Calculated properties

alpha-BiI (C2/m, No. 12) / r²SCAN+D3(BJ) / cell length a: 14.69 angstrom / unit-cell edge length b: 4.378 angstrom / unit-cell parameter c: 20.29 angstrom / ρ_calc: 6.853 g/cc / mean nearest-neighbour distance: 3.082 angstrom / ∠(a, c) of the conventional cell: 93.31 degrees
monoclinic RuNiSi4 (C2/m, No. 12) / DFT (PBE) / cell length a: 12.56 angstrom / unit-cell edge length b: 3.840 angstrom / unit-cell parameter c: 7.005 angstrom / ρ_calc: 5.370 g/cc / mean nearest-neighbour distance: 2.345 angstrom / ∠(a, c) of the conventional cell: 95.22 degrees
cubic TlCl (Fm-3m, No. 225) / DFT (PBE) / cell length a: 6.529 angstrom / ρ_calc: 5.724 g/cc / mean nearest-neighbour distance: 3.264 angstrom; vs experiment: density 6.37 g/cm³ (NaCl structure); TlCl (Fm-3m): a = 6.3 Å (film)
ScCuSTe (Pmm2) / DFT (PBEsol) / cell length a: 3.935 angstrom / unit-cell edge length b: 4.726 angstrom / unit-cell parameter c: 4.446 angstrom / ρ_calc: 5.387 g/cc / mean nearest-neighbour distance: 2.438 angstrom
Au2PdInSn4 (Pmn21), at 0.5 GPa / DFT (r2SCAN) / cell length a: 4.346 angstrom / unit-cell edge length b: 11.02 angstrom / unit-cell parameter c: 7.900 angstrom / ρ_calc: 9.569 g/cc / mean nearest-neighbour distance: 2.764 angstrom / average nearest-neighbor distance at the 8-coordinate Pd site: 2.806 angstrom
monoclinic Si2GeO6 (C2, No. 5) / DFT (PBEsol) / cell length a: 8.664 angstrom / unit-cell edge length b: 4.929 angstrom / unit-cell parameter c: 5.509 angstrom / ρ_calc: 3.174 g/cc / mean nearest-neighbour distance: 1.639 angstrom / ∠(a, c) of the conventional cell: 90.64 degrees
cubic TaC (F-43m, No. 216) / DFT (PBEsol) / cell length a: 4.790 angstrom / ρ_calc: 11.66 g/cc / mean nearest-neighbour distance: 2.074 angstrom / shortest bond length from C to its first coordination sphere: 2.074 angstrom / maximum distance from C to its first-shell neighbors: 2.074 angstrom; vs experiment: TaC (cubic, Fm-3m): density 14.5 g/cm³ (293 K)
rhombohedral Mo2N (R-3m, No. 166) / DFT (PBEsol) / cell length a: 2.872 angstrom / unit-cell parameter c: 14.77 angstrom / ρ_calc: 9.727 g/cc / mean nearest-neighbour distance: 2.126 angstrom / shortest bond length from Mo to its first coordination sphere: 2.126 angstrom / maximum distance from Mo to its first-shell neighbors: 2.126 angstrom; vs experiment: Mo2N (phase not stated): density 9.46 g/cm³
orthorhombic ZnMn2O4 (Imma, No. 74), +1% equibiaxial strain in (001) / DFT (PBE) / cell length a: 5.924 angstrom / unit-cell edge length b: 6.032 angstrom / unit-cell parameter c: 8.606 angstrom / ρ_calc: 5.167 g/cc / mean nearest-neighbour distance: 1.963 angstrom / shortest bond length from O to its first coordination sphere: 1.915 angstrom; vs experiment: unstrained ZnMn2O4 (hetaerolite, I41/amd): density 5.23 g/cm³ (calculated from X-ray cell)
VAu4 (I4/m) / DFT (PBE) / cell length a: 6.517 angstrom / unit-cell parameter c: 4.044 angstrom / ρ_calc: 16.22 g/cc / mean nearest-neighbour distance: 2.845 angstrom / shortest bond length from V to its first coordination sphere: 2.868 angstrom / maximum distance from V to its first-shell neighbors: 2.910 angstrom; vs experiment: a = 6.4, c = 3.98 Å (Ni4Mo type)
orthorhombic MgAgCu (Imma, No. 74) / DFT (PBEsol) / cell length a: 4.970 angstrom / unit-cell edge length b: 5.457 angstrom / unit-cell parameter c: 7.219 angstrom / ρ_calc: 6.640 g/cc / mean nearest-neighbour distance: 2.667 angstrom / shortest bond length from Ag to its first coordination sphere: 2.581 angstrom
monoclinic ordered Ga0.5Al1.5O3 (Cm, No. 8) / DFT (PBEsol) / cell length a: 11.95 angstrom / unit-cell edge length b: 2.960 angstrom / unit-cell parameter c: 5.682 angstrom / ρ_calc: 4.195 g/cc / mean nearest-neighbour distance: 1.801 angstrom / ∠(a, c) of the conventional cell: 103.8 degrees
rhombohedral ordered Sn0.5Si0.5C (R3m, No. 160), +1.6% equibiaxial strain in (0001) / DFT (PBEsol) / cell length a: 3.376 angstrom / unit-cell parameter c: 16.30 angstrom / ρ_calc: 5.291 g/cc / mean nearest-neighbour distance: 1.963 angstrom / shortest bond length from C to its first coordination sphere: 1.854 angstrom / maximum distance from C to its first-shell neighbors: 2.199 angstrom
GaAlAsSb (R3m), +0.5% uniaxial strain along [0001] / DFT (PBEsol) / cell length a: 4.169 angstrom / unit-cell parameter c: 20.60 angstrom / ρ_calc: 4.714 g/cc / mean nearest-neighbour distance: 2.518 angstrom / shortest bond length from As to its first coordination sphere: 2.478 angstrom / maximum distance from As to its first-shell neighbors: 2.520 angstrom
cubic LaAgO3 (Pm-3m, No. 221), P = 5 GPa / DFT (r2SCAN) / cell length a: 4.022 angstrom / ρ_calc: 7.523 g/cc / mean nearest-neighbour distance: 2.178 angstrom / shortest bond length from Ag to its first coordination sphere: 2.011 angstrom / maximum distance from Ag to its first-shell neighbors: 2.011 angstrom / volume change: -2.782 %
Ta4N5 (I4/m) / DFT (PBEsol) / cell length a: 6.820 angstrom / unit-cell parameter c: 4.259 angstrom / ρ_calc: 13.31 g/cc / mean nearest-neighbour distance: 2.099 angstrom; vs experiment: a = 6.835, c = 4.272 Å
NbVN2 (P3m1), -0.5% biaxial strain in the (0001) plane / DFT (PBE) / cell length a: 2.850 angstrom / unit-cell parameter c: 11.11 angstrom / ρ_calc: 7.304 g/cc / mean nearest-neighbour distance: 2.132 angstrom / shortest bond length from Nb to its first coordination sphere: 2.187 angstrom / maximum distance from Nb to its first-shell neighbors: 2.238 angstrom
orthorhombic ordered Si0.5Ge0.5 (Pmma, No. 51) / DFT (PBEsol) / cell length a: 3.926 angstrom / unit-cell edge length b: 3.935 angstrom / unit-cell parameter c: 5.552 angstrom / ρ_calc: 3.900 g/cc / mean nearest-neighbour distance: 2.388 angstrom / shortest interatomic distance involving Si: 2.369 angstrom
monoclinic Co3NiCu2 (Cm, No. 8), +1% strain applied along the [010] axis / DFT (PBE) / cell length a: 13.15 angstrom / unit-cell edge length b: 2.529 angstrom / unit-cell parameter c: 4.328 angstrom / ρ_calc: 8.882 g/cc / mean nearest-neighbour distance: 2.449 angstrom / shortest bond length from Co to its first coordination sphere: 2.403 angstrom
tetragonal ZnSn3O4 (I4mm, No. 107) / PBE+D3(BJ) / cell length a: 5.438 angstrom / unit-cell parameter c: 9.244 angstrom / ρ_calc: 5.899 g/cc / mean nearest-neighbour distance: 2.098 angstrom
ScIn2GaN4 (P3m1), -2.4% biaxial strain in the (0001) plane / DFT (PBE) / cell length a: 3.393 angstrom / unit-cell parameter c: 11.40 angstrom / ρ_calc: 5.851 g/cc / mean nearest-neighbour distance: 2.058 angstrom / shortest bond length from N to its first coordination sphere: 1.948 angstrom / maximum distance from N to its first-shell neighbors: 2.201 angstrom
monoclinic ordered Ta0.5Nb0.5SbO5 (Pm, No. 6), +1.5% equibiaxial strain in (100) / DFT (PBEsol) / cell length a: 3.827 angstrom / unit-cell edge length b: 3.885 angstrom / unit-cell parameter c: 13.23 angstrom / ρ_calc: 5.720 g/cc / mean nearest-neighbour distance: 1.936 angstrom / shortest bond length from O to its first coordination sphere: 1.862 angstrom
monoclinic ordered ZnS0.5Se0.5 (Cm, No. 8), +1% equibiaxial strain in (100) / DFT (PBEsol) / cell length a: 12.80 angstrom / unit-cell edge length b: 3.924 angstrom / unit-cell parameter c: 6.797 angstrom / ρ_calc: 4.779 g/cc / mean nearest-neighbour distance: 2.358 angstrom / shortest bond length from Zn to its first coordination sphere: 2.327 angstrom
monoclinic CoNi3Ge4 (Pm, No. 6), -2.4% equibiaxial strain in (001) / DFT (PBEsol) / cell length a: 5.188 angstrom / unit-cell edge length b: 3.289 angstrom / unit-cell parameter c: 5.969 angstrom / ρ_calc: 8.567 g/cc / mean nearest-neighbour distance: 2.304 angstrom / shortest bond length from Ge to its first coordination sphere: 2.291 angstrom
AgAlO2 (P63/mmc), +1% biaxial strain in the (0001) plane / DFT (PBEsol) / cell length a: 2.911 angstrom / unit-cell parameter c: 12.14 angstrom / ρ_calc: 6.218 g/cc / mean nearest-neighbour distance: 1.969 angstrom / shortest bond length from Ag to its first coordination sphere: 2.087 angstrom / maximum distance from Ag to its first-shell neighbors: 2.087 angstrom; vs experiment: unstrained AgAlO2 (2H, P63/mmc): a = 2.896, c = 12.219 Å (single crystal, X-ray diffraction)
rhombohedral ordered CdS0.25Se0.25Te0.5 (R3m, No. 160), +3% equibiaxial strain in (0001) / DFT (PBE) / cell length a: 4.621 angstrom / unit-cell parameter c: 42.99 angstrom / ρ_calc: 5.112 g/cc / mean nearest-neighbour distance: 2.724 angstrom / shortest bond length from Te to its first coordination sphere: 2.847 angstrom / maximum distance from Te to its first-shell neighbors: 2.861 angstrom
monoclinic KH2PO3S (Cm, No. 8), +1% equibiaxial strain in (100) / DFT (PBEsol) / cell length a: 6.431 angstrom / unit-cell edge length b: 6.317 angstrom / unit-cell parameter c: 5.966 angstrom / ρ_calc: 2.210 g/cc / mean nearest-neighbour distance: 1.505 angstrom / shortest bond length from K to its first coordination sphere: 2.837 angstrom; vs experiment: KH2PO3S (Cm): a = 6.549, b = 6.317, c = 5.894 Å (293 K, X-ray diffraction, on the paper's own axes)
rhombohedral ordered Ge0.9Si0.1 (R3m, No. 160), -1.2% equibiaxial strain in (0001) / DFT (LDA) / cell length a: 3.913 angstrom / unit-cell parameter c: 48.67 angstrom / ρ_calc: 5.261 g/cc / mean nearest-neighbour distance: 2.401 angstrom / shortest bond length from Ge to its first coordination sphere: 2.381 angstrom / maximum distance from Ge to its first-shell neighbors: 2.436 angstrom
ScCu2InO4 (P-3m1) / DFT (PBE) / cell length a: 3.299 angstrom / unit-cell parameter c: 11.55 angstrom / ρ_calc: 5.352 g/cc / mean nearest-neighbour distance: 1.922 angstrom
rhombohedral Al2O3 (R3m, No. 160), +0.75% strain applied along the [11-20] axis / DFT (PBE) / cell length a: 3.031 angstrom / unit-cell parameter c: 17.48 angstrom / ρ_calc: 3.630 g/cc / mean nearest-neighbour distance: 1.880 angstrom / shortest bond length from O to its first coordination sphere: 1.755 angstrom / maximum distance from O to its first-shell neighbors: 2.016 angstrom; vs experiment: unstrained Al2O3 (phase not stated): density 3.97 g/cm³ (fibre)
tetragonal RhCuAl4 (I422, No. 97), -2% strain applied along the [110] axis / DFT (PBE) / cell length a: 6.004 angstrom / unit-cell parameter c: 5.085 angstrom / ρ_calc: 4.972 g/cc / mean nearest-neighbour distance: 2.567 angstrom / shortest bond length from Rh to its first coordination sphere: 2.543 angstrom / maximum distance from Rh to its first-shell neighbors: 2.597 angstrom
monoclinic MnRuP2 (P21/m, No. 11) / DFT (PBEsol) / cell length a: 5.441 angstrom / unit-cell edge length b: 2.954 angstrom / unit-cell parameter c: 6.029 angstrom / ρ_calc: 7.472 g/cc / mean nearest-neighbour distance: 2.281 angstrom / ∠(a, c) of the conventional cell: 90.74 degrees